## Cr3SeBr7 [P3m1]
PBEsol+DMFT at 600 K results
magnetic ions' share of the states at the poorer edge of the gap by DMFT, taken as 0 if there is no gap or a wide band sets it: 62 %
mean lasting moment of the Cr atoms by DMFT: 3.2 μB

## α-hafnium nitride bromide
HSEsol results
volume: 21.8 Å³ per atom
expt.: volume 21.12 Å³/atom (diffraction)

## triclinic Pd$_3$BrCl$_5$ [No. 2]
r2SCAN+rVV10 results
density: 4.51 g/cm³
energy above competing phases: 40 meV/atom
cohesive energy: 2.99 eV/atom

## trigonal CaLa$_4$Te$_7$ [No. 164]
hybrid DFT (HSE06) results
calculated least direct gap: 2.26 eV

## tetragonal LaPdAuIn$_2$ [No. 129]
DFT (PBE) results
volume: 24.2 Å³ per atom

## monoclinic Y$_2$Zr$_3$Si$_4$ [No. 14]
DFT (r2SCAN) results
net magnetic moment: 0.00 μB per atom

## vacancy-ordered double perovskite cesium hexachloromolybdate(IV)
DFT (PBE) results
net magnetic moment: 0.22 μB per atom

## orthorhombic LaFe$_2$H$_7$ [No. 51]
hybrid DFT (HSE06) results
calculated band gap: 0.00 eV

## cubic Ra$_2$LuNbO$_6$ [No. 225]
DFT (r2SCAN) results
electronic permittivity by r2SCAN: 4.58

## orthorhombic HoHgCd [No. 71]
DFT (r2SCAN) results
density: 11.26 g/cm³
energy above competing phases: 59 meV/atom
states at Fermi level: 0.59 per eV per atom

## hexagonal TiPt$_2$Be [No. 194]
DFT (r2SCAN) results
shear modulus: 50 GPa
Young's modulus: 139 GPa

## rhombohedral Li$_4$Al$_5$O$_8$ [No. 160]
DFT (r2SCAN) results
volume: 8.8 Å³ per atom